Computed values

Compound & Space group & System & Method & Remark & Result & observed \\
\hline
strontium gallate (SrGa$_2$O$_4$) & P2$_1$ & lattice parameters set to SrAl$_2$O$_4$ values & HSE06 hybrid DFT & - & calculated E$_{gap}$ 5.0 eV & unstrained SrGa2O4 (phase not stated): optical gap = 4.7 eV (optical absorption) \\
PbSWO$_6$ & P3 & lattice parameters set to BaSWO$_6$ values & rMS-RPBEl & - & calculated minimum vertical band gap 3.014 eV & - \\
ZnGeSb & P-3m1 & - & optPBE-vdW & - & formation enthalpy 0.1 eV atom⁻¹ & - \\
Ga$_3$B$_4$P$_7$ & I-4m2 & - & r2SCAN meta-GGA & - & calculated E$_{gap}$ 0.6 eV & - \\
Fe$_7$Pd & Im-3m & - & DFT (PBEsol) & - & compression modulus 187 GPa & - \\
ordered Mg$_{0.5}$Cd$_{0.5}$S$_{0.5}$Se$_{0.5}$ & P3m1 & +1% (0001) biaxial strain & DFT-LDA & - & calculated E$_{gap}$ 1.1 eV & - \\
H$_3$S$_2$ & P1 & - & rVV10 & - & average volume per atom 15 Å3/atom & - \\
MnCo$_3$ & Pm-3m & - & LAK & - & net magnetic moment μ 2.4 μB/atom & Co0.75Mn0.25 (alloy, Fm-3m): saturation moment per atom = 0.5 μB (magnetisation) \\
Cd3 Pb1 S1 Se2 Te1 & Cm, #8 & - & DFT (PBEsol) & - & CBM effective mass 0.27 m₀ & - \\
ordered Cd$_{0.125}$Hg$_{0.5}$Zn$_{0.375}$S & R3m & - & HISS+SOC & - & calculated minimum vertical band gap 1.533 eV & - \\
Pt2Ni4Al3Ge3 & I4/mmm & - & MS-B86bl & - & DOS within ~0.4 eV of E$_F$ 0.381 states/eV per atom & - \\
ordered Mg$_{0.75}$Hg$_{0.25}$Se$_{0.5}$Te$_{0.5}$ & R3m & - & TM & - & calculated minimum vertical band gap 0.693 eV & - \\
V$_3$W$_2$ & R-3m & - & DFT-LDA & - & average volume per atom 14 Å3/atom & - \\
Sb$_4$Se$_3$ & R-3m & pressurized to 3 GPa & HSE06+D3(BJ) & - & average volume per atom 25 Å3/atom & - \\
PtTiGeSi & Pmn2$_1$ & - & DFT (PBEsol) & without LO-TO splitting & highest-frequency Γ mode without LO–TO splitting 370 cm⁻¹ & - \\
GaB$_4$As$_3$Sb$_2$ & R3m & - & PET-OMat-S (machine-learned potential) & - & average volume per atom 18 Å3/atom & - \\